First-principles data

Crystal & Space group & experimental value & Method & Remark & Mean atomic volume [Å³ per atom] \\
\hline
Cs2InCrI5Cl & I4mm & - & r²SCAN & not the ground state & 41.1 \\
Sc$_4$AsSe$_3$ & Cmmm & - & GGA-PBEsol & - & 19.8 \\
WTiC$_2$ & P31m & - & GGA-PBEsol & - & 11.0 \\
CoNi$_7$ & Fm$\bar{3}$m & - & GGA-PBEsol & - & 10.4 \\
CaYAgS$_3$ & P2$_1$/m & - & HSE & - & 22.3 \\
LaLuO$_2$Te & I4mm & - & GGA-PBEsol & - & 19.6 \\
MnP-type PdSi & Pnma & volume = 14.65 Å³/atom (diffraction) & HISS & - & 14.5 \\
ZrIr$_2$Zn & Fm$\bar{3}$m & - & PET-OMat-S (machine-learned potential) & - & 16.0 \\